DFT results

Calculations on ordered MgS0.375Se0.625 (R3m, no. 160) with r²SCAN yield a mass per unit volume of 2.870 g/cm³, a nearest-neighbor distance averaged over all atoms of 2.502 Å, a unit cell dimension a of 4.121 Å, a length of lattice vector c of 80.88 Å and an average nearest-neighbor distance at the 4-coordinate Mg site of 2.526 Å. With PBEsol, we obtain for ferroelectric LiNbO3 (R3c) (at 6 GPa) an atomic volume of 10 Å³/atom. Measurements on LiNbO3 (R3c) at ambient pressure find a volume of 10.63 Å³/atom (293 K, diffraction).